DFT results

DFT (PBE) predicts that Pd2Pt2GeSi3 [Pm] has an average distance from the Pd site to its 10 nearest neighbors of 2.712 angstrom.
PET-OMat-S (machine-learned potential) predicts that zincblende MgSe has a bulk modulus B_0 of 45 GPa. Experimentally, MgSe (Fm-3m) has a bulk modulus of 62.8 GPa (powder, energy-dispersive X-ray diffraction under pressure).
SevenNet-l3i5+D3(BJ) (machine-learned potential) predicts that BiSb3Te6 [R3m] has a V/N of 31.9 A^3/atom.
DFT (PBE) gives WHf2SnS8 [C2/m] a DOS near E_F (about ±0.4 eV) of 0.323 states/eV per atom.
DFT (PBEsol) predicts that SnSi2CGe2 [P3m1] (remark: doubtful: it includes the strain energy of another functional's geometry) has a ΔH_f of 0.42 eV per atom.
DFT (PBE) gives CrFeNi2 [Pmmm] a lattice parameter a of 2.514 angstrom, a b-axis length of 3.636 angstrom, a unit-cell edge length c of 4.966 angstrom, a mass density of 8.241 g/cm³, a mean nearest-neighbor separation of 2.479 angstrom and a d_min(Ni–first shell) of 2.476 angstrom.
DFT (PBEsol) gives InGaO3 [R3c] (+4.5% uniaxial strain along [0001], other dimensions held) (remark: doubtful) a m_h* (harmonic average over directions) of 1.445 m₀.
DFT (PBEsol) predicts that ZrMoN2 [P-3m1] has an elastic stiffness coefficient c44 of 234.4 GPa.
optB88-vdW predicts that ScHgInC2 [P-4m2] has a V/N of 18.3 A^3/atom.
HSE06@PBE predicts that LiAgTaNbO6 [R3] has a calculated band gap E_g of 4.09 eV.
DFT (PBEsol) predicts that LaGa2 [Imma] has a V/N of 22.0 A^3/atom. In the lab, LaGa2 (P6/mmm) shows a volume of 23.72 Å³/atom (293 K, diffraction).
PET-OMAD-S (machine-learned potential) predicts that BaCaPd4Sb4 [I4/mmm] has a ΔH_f of -0.62 eV per atom.